DFT results

Ta2MnZn2O8 [C2/c, monoclinic] / r²SCAN+U and HSE06 / high-frequency relative permittivity 4.19 / ionic dielectric constant ε_ion 13.5 / optical refractive index 2.05 / optical anisotropy Δn 0.063 / sub-bandgap reflectance 0.118 / electronic dipole polarizability 18.4 Å³ per formula unit
TiO5S [Pnma, orthorhombic] / HSE06 / high-frequency relative permittivity 3.33 / optical refractive index 1.83 / optical anisotropy Δn 0.158 / sub-bandgap reflectance 0.085 / electronic dipole polarizability 10.0 Å³ per formula unit
Rb3H6TeO6Cl3 [R-3c, rhombohedral] / r2SCAN (remark: has imaginary modes) / high-frequency relative permittivity 2.42 / optical refractive index 1.55 / optical anisotropy Δn 0.013 / sub-bandgap reflectance 0.047 / electronic dipole polarizability 24.8 Å³ per formula unit / highest polar longitudinal optical phonon frequency 3440 cm⁻¹
γ-MnSe / HSE06 / high-frequency relative permittivity 5.34 / optical refractive index 2.31 / optical anisotropy Δn 0.028 / sub-bandgap reflectance 0.157 / electronic dipole polarizability 7.06 Å³ per formula unit; vs measured: MnSe (Fm-3m): refractive index 2.83 (extrapolated to infinite wavelength); MnSe (α, Fm-3m): electronic permittivity 8 (between 0.1 and 1.0 eV, infrared reflectivity dispersion analysis)
Ba2InIrO6 [C2/m] / PBEsol+U (remark: has imaginary modes) / high-frequency relative permittivity 9.90 / optical refractive index 3.15 / optical anisotropy Δn 0.660 / sub-bandgap reflectance 0.268 / electronic dipole polarizability 25.4 Å³ per formula unit / highest polar longitudinal optical phonon frequency 694 cm⁻¹
glaserite-type Mo2NaCs3O8 / r2SCAN / high-frequency relative permittivity 2.75 / ionic dielectric constant ε_ion 5.71 / optical refractive index 1.66 / optical anisotropy Δn 0.032 / sub-bandgap reflectance 0.061 / electronic dipole polarizability 25.2 Å³ per formula unit
Zn3YN3 [P63/mmc, hexagonal] / r2SCAN / high-frequency relative permittivity 7.42 / ionic dielectric constant ε_ion 13.7 / optical refractive index 2.72 / optical anisotropy Δn 0.044 / sub-bandgap reflectance 0.214 / electronic dipole polarizability 14.0 Å³ per formula unit
ScVO8Se2 [P21/c, monoclinic] / r2SCAN / high-frequency relative permittivity 3.58 / ionic dielectric constant ε_ion 5.25 / optical refractive index 1.89 / optical anisotropy Δn 0.145 / sub-bandgap reflectance 0.095 / electronic dipole polarizability 19.4 Å³ per formula unit
cerussite (PbCO3) [Pnma] / HSE06 / high-frequency relative permittivity 3.67 / optical refractive index 1.92 / optical anisotropy Δn 0.246 / sub-bandgap reflectance 0.099 / electronic dipole polarizability 7.58 Å³ per formula unit; vs measured: refractive index 2.08 (cerussite, at 589 nm), size of the birefringence 0.274 (cerussite, single crystal, at 589 nm)
Sr3Li4Ge2N6 [C2/m, monoclinic] / r2SCAN / high-frequency relative permittivity 5.00 / ionic dielectric constant ε_ion 15.8 / optical refractive index 2.24 / optical anisotropy Δn 0.109 / sub-bandgap reflectance 0.146 / electronic dipole polarizability 26.4 Å³ per formula unit
Zn3(VO)2(PO4)4 [Fmm2] / HSE06 / high-frequency relative permittivity 3.05 / optical refractive index 1.75 / optical anisotropy Δn 0.184 / sub-bandgap reflectance 0.074 / electronic dipole polarizability 33.7 Å³ per formula unit
RbBrO3 [R3m] / HSE06 / high-frequency relative permittivity 2.64 / optical refractive index 1.63 / optical anisotropy Δn 0.130 / sub-bandgap reflectance 0.057 / electronic dipole polarizability 7.61 Å³ per formula unit
Ru2SeS3 [P21, monoclinic] / r2SCAN / high-frequency relative permittivity 15.0 / ionic dielectric constant ε_ion 3.49 / optical refractive index 3.87 / optical anisotropy Δn 0.048 / sub-bandgap reflectance 0.347 / electronic dipole polarizability 18.4 Å³ per formula unit
Ga3CuAs2Te2 [P-4m2, tetragonal] / r²SCAN and r²SCAN+rVV10 / high-frequency relative permittivity 12.2 / ionic dielectric constant ε_ion 1.80 / optical refractive index 3.50 / optical anisotropy Δn 0.078 / sub-bandgap reflectance 0.309 / electronic dipole polarizability 37.1 Å³ per formula unit
K3GdF6 [P21/c] / r²SCAN and HSE06 / high-frequency relative permittivity 1.92 / optical refractive index 1.38 / optical anisotropy Δn 0.008 / sub-bandgap reflectance 0.026 / electronic dipole polarizability 10.5 Å³ per formula unit / highest polar longitudinal optical phonon frequency 441 cm⁻¹
KSe3 [C2, monoclinic] / HSE06 / high-frequency relative permittivity 6.47 / optical refractive index 2.54 / optical anisotropy Δn 0.881 / sub-bandgap reflectance 0.190 / electronic dipole polarizability 18.7 Å³ per formula unit
wurtzite BeSe / HSE06 / high-frequency relative permittivity 5.55 / optical refractive index 2.36 / optical anisotropy Δn 0.027 / sub-bandgap reflectance 0.163 / electronic dipole polarizability 4.96 Å³ per formula unit; vs measured: BeSe (F-43m): electronic permittivity 6.1
Bi3AsTe3 [P21/m] / r²SCAN and r²SCAN+rVV10 (remark: has imaginary modes) / high-frequency relative permittivity 47.1 / optical refractive index 6.87 / optical anisotropy Δn 1.827 / sub-bandgap reflectance 0.556 / electronic dipole polarizability 52.4 Å³ per formula unit / highest polar longitudinal optical phonon frequency 156 cm⁻¹
MoK2Cl6 [C2/m, monoclinic] / HSE06 / high-frequency relative permittivity 3.19 / optical refractive index 1.79 / optical anisotropy Δn 0.039 / sub-bandgap reflectance 0.080 / electronic dipole polarizability 23.6 Å³ per formula unit
SrAl2SiO3N2 [P212121] / r2SCAN / high-frequency relative permittivity 3.28 / ionic dielectric constant ε_ion 7.33 / optical refractive index 1.81 / optical anisotropy Δn 0.029 / sub-bandgap reflectance 0.083 / electronic dipole polarizability 11.6 Å³ per formula unit
Y2CBr2 [R-3m] / HSE06 / high-frequency relative permittivity 6.18 / optical refractive index 2.49 / optical anisotropy Δn 0.554 / sub-bandgap reflectance 0.182 / electronic dipole polarizability 17.9 Å³ per formula unit
BiAsSe3 [R3m, rhombohedral] / r²SCAN and r²SCAN+rVV10 / high-frequency relative permittivity 21.1 / ionic dielectric constant ε_ion 381 / optical refractive index 4.59 / optical anisotropy Δn 1.260 / sub-bandgap reflectance 0.413 / electronic dipole polarizability 27.0 Å³ per formula unit
PdAs2O6 [Pmna, orthorhombic] / r2SCAN / high-frequency relative permittivity 3.55 / ionic dielectric constant ε_ion 2.24 / optical refractive index 1.88 / optical anisotropy Δn 0.311 / sub-bandgap reflectance 0.094 / electronic dipole polarizability 14.7 Å³ per formula unit
Sn2Sr3As4 [P21/c, monoclinic] / r²SCAN and r²SCAN+rVV10 / high-frequency relative permittivity 9.81 / ionic dielectric constant ε_ion 6.50 / optical refractive index 3.13 / optical anisotropy Δn 0.206 / sub-bandgap reflectance 0.266 / electronic dipole polarizability 47.2 Å³ per formula unit
BaNiP2O7 [P-1] / HSE06 / high-frequency relative permittivity 2.83 / optical refractive index 1.68 / optical anisotropy Δn 0.056 / sub-bandgap reflectance 0.065 / electronic dipole polarizability 12.9 Å³ per formula unit
Sr4SbPO [I4mm] / r²SCAN and r²SCAN+rVV10 / high-frequency relative permittivity 6.71 / ionic dielectric constant ε_ion 13.7 / optical refractive index 2.59 / optical anisotropy Δn 0.065 / sub-bandgap reflectance 0.196 / electronic dipole polarizability 31.2 Å³ per formula unit
monoclinic Dy2O3 / r2SCAN / high-frequency relative permittivity 4.09 / ionic dielectric constant ε_ion 17.2 / optical refractive index 2.02 / optical anisotropy Δn 0.041 / sub-bandgap reflectance 0.114 / electronic dipole polarizability 8.28 Å³ per formula unit; vs measured: refractive index 2.035 (B, at 589 nm); Dy2O3 (Ia-3): electronic permittivity 3.42 (optical region, evaporated thin film)
Zr2P2O12Se [Cc, monoclinic] / r2SCAN (remark: has imaginary modes) / high-frequency relative permittivity 2.86 / optical refractive index 1.69 / optical anisotropy Δn 0.028 / sub-bandgap reflectance 0.066 / electronic dipole polarizability 24.6 Å³ per formula unit / highest polar longitudinal optical phonon frequency 1202 cm⁻¹
Sr3AsP [P21/c, monoclinic] / r²SCAN and r²SCAN+rVV10 / high-frequency relative permittivity 7.43 / ionic dielectric constant ε_ion 8.35 / optical refractive index 2.73 / optical anisotropy Δn 0.028 / sub-bandgap reflectance 0.215 / electronic dipole polarizability 25.6 Å³ per formula unit
Mg2MoO7Se [P21, monoclinic] / r2SCAN / high-frequency relative permittivity 3.06 / ionic dielectric constant ε_ion 3.71 / optical refractive index 1.75 / optical anisotropy Δn 0.021 / sub-bandgap reflectance 0.074 / electronic dipole polarizability 14.8 Å³ per formula unit
Nb4Ag2O11 [R-3c, rhombohedral] / HSE06 / high-frequency relative permittivity 5.77 / optical refractive index 2.40 / optical anisotropy Δn 0.107 / sub-bandgap reflectance 0.170 / electronic dipole polarizability 30.2 Å³ per formula unit
SnGe3O8 [Immm, orthorhombic] / r2SCAN / high-frequency relative permittivity 4.09 / ionic dielectric constant ε_ion 10.5 / optical refractive index 2.02 / optical anisotropy Δn 0.086 / sub-bandgap reflectance 0.115 / electronic dipole polarizability 14.6 Å³ per formula unit